DFT results

Formula; Symmetry; Method; Remark; Energy of formation [eV/atom]; experiment
In3BNP3; Cm; TPSS; doubtful: it includes the strain energy of another functional's geometry; -0.04; -
Cr3Si-type triniobium aluminide; -; DFT (LDA); doubtful: it includes the strain energy of another functional's geometry; -0.17; formation enthalpy -77 kJ/mol (powder, 298 K, Knudsen effusion vapour pressure)
Pd6Cu2Ge; C2/m; DFT-HSE06; doubtful: it includes the strain energy of another functional's geometry; -0.35; -
AuAlTe2; I-42d; DFT-r2SCAN; -; -0.35; -
K2MnH6; Fm-3m; SevenNet-0 (machine-learned potential); -; -0.15; -
SrCaSeS3; Aem2; DFT-PBEsol; -; -1.41; -
NbRh4Al5; P4/mmm; DFT-PBEsol; -; -0.93; -
Hf4Ti2SiGe3; Amm2; DFT (LDA); doubtful: it includes the strain energy of another functional's geometry; -0.78; -
MnAgIn2SeS3; Cm; MACE-MPA-0 (machine-learned potential); -; -0.45; -
Y2MnAsO8; I-4m2; r2SCAN+rVV10; doubtful: it includes the strain energy of another functional's geometry; -2.69; -
CuHg2InSe4; Cm; DFT-PBEsol; -; -0.28; -
altaite (lead(II) telluride); -; DFT-PBEsol; -; -0.37; formation enthalpy -70.7 kJ/mol (298 K)
Cu4Al; P-3m1; MACE-MPA-0 (machine-learned potential); -; -0.04; -
CrMn3Ni2; Amm2; BEEF-vdW; doubtful: it includes the strain energy of another functional's geometry; 0.12; -
Cu8In; I4/mmm; DFT-HSE06; doubtful: it includes the strain energy of another functional's geometry; 0.00; -
TiAgIn; P6_3/mmc; DFT-r2SCAN; -; -0.06; -
TaWAs2; Amm2; PET-OMAD-S (machine-learned potential); -; -0.20; -
HfRhAs; Pnma; DFT-r2SCAN; -; -1.06; -
Pb2SBr2; Cmcm; r2SCAN+rVV10; -; -1.02; -
HfPdCu; I4mm; DFT-PBEsol; -; -0.54; -
Ta2NbSi2; P4/mbm; MS-B86bl; -; -0.54; -
SrLaAuSTe2; Cmcm; TM; doubtful: it includes the strain energy of another functional's geometry; -1.41; -
Ta10CuPd; P-1; DFT-HSE06; -; -0.04; -
hafnium germanate (HfGeO4); P4/nbm; DFT (LDA); doubtful: it includes the strain energy of another functional's geometry; -2.99; -
SrCaZn2O4; Pmn2_1; DFT-r2SCAN; -; -2.37; -
Au3Ag5; I-4m2; DFT-HSE06; doubtful: it includes the strain energy of another functional's geometry; -0.05; -
SrGa4O7; C2/c; DFT-PBEsol; -; -2.17; -
MgY5Sc4; P4/mmm; DFT (LDA); doubtful: it includes the strain energy of another functional's geometry; 0.03; -
Be2AlGaSi2N6; P1; DFT-PBEsol; -; -1.23; -
Mo2Mn2VCo; C2/m; r2SCAN+rVV10; doubtful: the reference from which the result counts may be unsound; 0.08; -
Y5PtS4; I4/mmm; SevenNet-l3i5 (machine-learned potential); -; -1.82; -
Sr3SSe2; Immm; BLYP; doubtful: it includes the strain energy of another functional's geometry; -2.20; -